At the LAK level, CoV in No. 221 shows a net magnetic moment μ of 0.99 μB per atom.

At the DFT-r2SCAN level, Ni9WCr2 in No. 164 shows a formation energy per atom of 0.01 eV per atom.

At the PBEsol+DMFT level, Mn2As in No. 129 (+3% uniaxial strain along [100]) shows a largest screened d-shell local moment in the paramagnetic phase of 3.694 μ_B and a largest instantaneous d-shell magnetic moment of 3.815 μ_B.

At the PBEsol+D3(BJ) level, Na3As-type Li3P shows a volume of 13.7 A^3/atom. As measured, it has a volume of 14.63 Å³/atom (167 K, diffraction).